{"compound": "TlAgSr2", "space_group": "P21/m, monoclinic", "method": "PBEsol", "V/N [Å3/atom]": 32.8}
{"compound": "VTaIn6O8", "space_group": "Pmm2, orthorhombic", "method": "HSE06", "V/N [Å3/atom]": 19.9}
{"compound": "BiSc2SbO6", "space_group": "R3, rhombohedral", "method": "WC", "V/N [Å3/atom]": 13.4}
{"compound": "Rh3W", "space_group": "Pm-3m, cubic", "method": "HSE06", "V/N [Å3/atom]": 13.9, "lab value": "Rh3W (P63/mmc): volume = 14.00 Å³/atom (diffraction)"}
{"compound": "Li2Ge2Se3", "space_group": "C2/m, monoclinic", "method": "MS2", "V/N [Å3/atom]": 23.1}
{"compound": "In2AuIrLi4", "space_group": "P-6m2, hexagonal", "method": "PBEsol", "V/N [Å3/atom]": 17.7}
{"compound": "Ga3Co4Ge", "space_group": "R-3m, rhombohedral", "method": "PBEsol", "V/N [Å3/atom]": 11.5}
{"compound": "K3Ca2F7", "space_group": "I4/mmm", "method": "PBEsol", "V/N [Å3/atom]": 17.8}
{"compound": "CoYGe2", "space_group": "Cmcm, orthorhombic", "method": "HSE06", "V/N [Å3/atom]": 17.4}
{"compound": "Al4CuCoTa2", "space_group": "R-3m, rhombohedral", "method": "PBEsol", "V/N [Å3/atom]": 14.5}
{"compound": "C18H16N2O4", "space_group": "P-1", "system": "at 4.5 GPa", "method": "PET-OMat-S+D3(BJ) (machine-learned potential)", "V/N [Å3/atom]": 7.8, "lab value": "C18H16N2O4 (P-1) at ambient pressure: volume = 9.92 Å³/atom (293 K, diffraction)"}
{"compound": "Nb9Ta2", "space_group": "C2/m, monoclinic", "system": "under uniaxial strain of +4.5% in the [001] direction", "method": "r2SCAN", "V/N [Å3/atom]": 18.1}
{"compound": "RbZnSeH", "space_group": "R-3m", "method": "PET-OMAD-S (machine-learned potential)", "V/N [Å3/atom]": 22.5}
{"compound": "Sn2Cd2Se3Te", "space_group": "C2/m", "method": "PET-OMat-S+D3(BJ) (machine-learned potential)", "V/N [Å3/atom]": 25.8}
{"compound": "Mn4NbTi3", "space_group": "Fmmm, orthorhombic", "method": "r2SCAN", "V/N [Å3/atom]": 13.3}
{"compound": "MoTaHf2S8", "space_group": "P3m1, trigonal", "method": "rVV10", "V/N [Å3/atom]": 20.9}
{"compound": "Sb4S3", "space_group": "R-3m, rhombohedral", "method": "r²SCAN+D3(BJ)", "V/N [Å3/atom]": 26.2}
{"compound": "HfSe2", "space_group": "R-3m, rhombohedral", "method": "vdW-DF-cx", "V/N [Å3/atom]": 25.0}
{"compound": "Mo5MgSe8", "space_group": "F-43m, cubic", "method": "r²SCAN+SOC", "V/N [Å3/atom]": 21.6}
{"compound": "MoY2Pb3O9", "space_group": "P-3m1, trigonal", "method": "HSE06", "V/N [Å3/atom]": 15.0}
{"compound": "TiRu2MoN4", "space_group": "P-3m1", "system": "at 3 GPa", "method": "r2SCAN", "V/N [Å3/atom]": 9.9}
{"compound": "Rh4YSi6", "space_group": "I-42m, tetragonal", "method": "MS0", "V/N [Å3/atom]": 16.0}
{"compound": "NbAlSr2O6", "space_group": "P4/mmm, tetragonal", "system": "under uniaxial strain of +2% in the [001] direction", "method": "PBEsol", "V/N [Å3/atom]": 12.1}
{"compound": "CuZrSiP", "space_group": "P4/nmm, tetragonal", "method": "MACE-MPA-0 (machine-learned potential)", "V/N [Å3/atom]": 15.3}